DFT results

When Ba4PbO5 (I4) ((001)-plane biaxial strain: +2%) is calculated with GW (G0W0@HSE06), the calculated minimum direct band gap is 4.103 eV. When InAl2NP2 (Imm2) ((001)-plane biaxial strain: +1.5%) is calculated with DFT-HSE06, the calculated minimum direct band gap is 1.776 eV. When ZrSn2S3Se3 (P3m1) (+0.75% uniaxial strain along [11-20]) is calculated with r2SCAN+D3(BJ)-ATM, the calculated minimum direct band gap is 1.560 eV. We ran DD-r2SCANH on ordered PtSe0.5S0.5 (Fmmm) (uniaxial strain ∥ [100]: -2.25%) and found that its calculated minimum direct band gap is 0.919 eV. We ran DFT-HSE06 on Sc2CF2 MXene (P-3m1) (using the In2CF2 cell parameters) and found that its calculated minimum direct band gap is 2.683 eV. When PbHg3S4 (I-42m) is calculated with DFT-HSE06, the calculated minimum direct band gap is 2.099 eV. We ran LDA (VWN) on beta-GaS (P63/mmc) and found that its calculated minimum direct band gap is 1.481 eV. Measurements on GaS (P63/mmc) find a smallest direct gap of 3.05 eV (hexagonal). We ran DFT-HSE06 on InGa2AlO6 (R-3) and found that its calculated minimum direct band gap is 4.634 eV. We ran DFT-HSE06 on Sr4SnTe5 (R-3m) and found that its calculated minimum direct band gap is 2.007 eV and its directional harmonic mean hole mass ⟨1/m_h*⟩⁻¹ is 1.356 mₑ. When Al5PAs3Sb (R3m) is calculated with r2SCAN+D3(BJ)-ATM, the calculated minimum direct band gap is 1.253 eV. When ordered BaS0.5Se0.5 (R-3m) is calculated with DD-RSH-CAM, the calculated minimum direct band gap is 3.701 eV. When ordered Al0.25Ga0.75N (Pmm2) is calculated with DD-r2SCANH, the calculated minimum direct band gap is 4.168 eV. When Al0.25Ga0.75N (alloy, P63mc) is measured, the band gap is 3.95 eV (film, 106 nm, 300 K, spectroscopic ellipsometry). We ran B3LYP on InGa5As6 (P3m1) (using the InGa5P6 cell parameters) and found that its calculated minimum direct band gap is 1.694 eV. We ran DFT-HSE06 on Li2MgSiSe3S (P1) (using the Li2MgGeSe3S cell parameters) and found that its calculated minimum direct band gap is 4.014 eV. We ran DFT-HSE06 on ordered Ge0.125Si0.875C (F-43m) (using the SnSi7C8 cell parameters) and found that its calculated minimum direct band gap is 2.326 eV. We ran WC on Sr3S2Se (P-3m1) and found that its calculated minimum direct band gap is 2.648 eV. When HgB2C8N8 (P-3m1) (-1.5% biaxial strain in the (0001) plane) is calculated with r2SCAN+D3(BJ), the calculated minimum direct band gap is 5.026 eV. When beta′-MoO3 is calculated with DFT-HSE06, the calculated minimum direct band gap is 2.829 eV. When MoO3 (orthorhombic alpha-MoO3, Pnma) is measured, the smallest direct gap is 3.2 eV (nanostructure, diffuse reflectance spectroscopy). We ran DFT-HSE06 on ordered CdS0.5Se0.5 (I41/amd) ((001)-plane biaxial strain: +1.5%) and found that its calculated minimum direct band gap is 1.342 eV, its energy relative to the unstrained structure is 3.695 meV per atom and its average in-plane stress (tensile positive) is 1.757 GPa. When Mg2CdZnO4 (R3m) is calculated with GW (G0W0@HSE06), the calculated minimum direct band gap is 3.726 eV. When ZnAlSbTe (R3m) is calculated with GW (G0W0@r2SCAN), the calculated minimum direct band gap is 2.259 eV. We ran optB88-vdW on CaSnF6 (P312) (at 4 gigapascals) and found that its calculated minimum direct band gap is 5.933 eV. We ran DFT-HSE06 on Li2AlGaI8 (C2) (uniaxial strain ∥ [001]: -1.5%) and found that its calculated minimum direct band gap is 3.803 eV. We ran HLE17 on Sn2Hg2ZnS5 (R3m) and found that its calculated minimum direct band gap is 0.926 eV.